First-principles data

trigonal Pb7Tl2S10 (space group P-3m1, #164)
functional: r2SCAN meta-GGA
atomic volume: 27.4 Å³ per atom

orthorhombic Au4CsGe (space group Cmcm, #63), non-spin-polarized
functional: r2SCAN meta-GGA
atomic volume: 24.0 Å³ per atom

cubic perovskite ZnAgF3
functional: r2SCAN meta-GGA
atomic volume: 12.7 Å³ per atom
measured: volume = 11.77 Å³/atom (diffraction)

Ti2VSb (space group Ama2)
functional: r2SCAN meta-GGA
atomic volume: 16.9 Å³ per atom